DFT results

GGA-PBEsol gives ordered Si$_{0.5}$Ge$_{0.5}$ in No. 156 (ε = +3.6% along [11-20], all other strain components zero) (remark: without LO-TO splitting) a highest Γ-point phonon frequency of 461 1/cm. As measured, Si0.5Ge0.5 (diamond-type random alloy, Fd-3m) has a highest zone-centre phonon of 490 cm⁻¹ (film, 300 K, Raman scattering). r²SCAN gives L12 TiPt$_{3}$ (remark: without LO-TO splitting) a highest Γ-point phonon frequency of 173 1/cm. PET-OMAD-S (machine-learned potential) gives HfVWC$_{2}$ in No. 160 (remark: without LO-TO splitting) a highest Γ-point phonon frequency of 678 1/cm. GGA-PBEsol gives CuSnP2 in I-42d (remark: without LO-TO splitting) a highest Γ-point phonon frequency of 336 1/cm.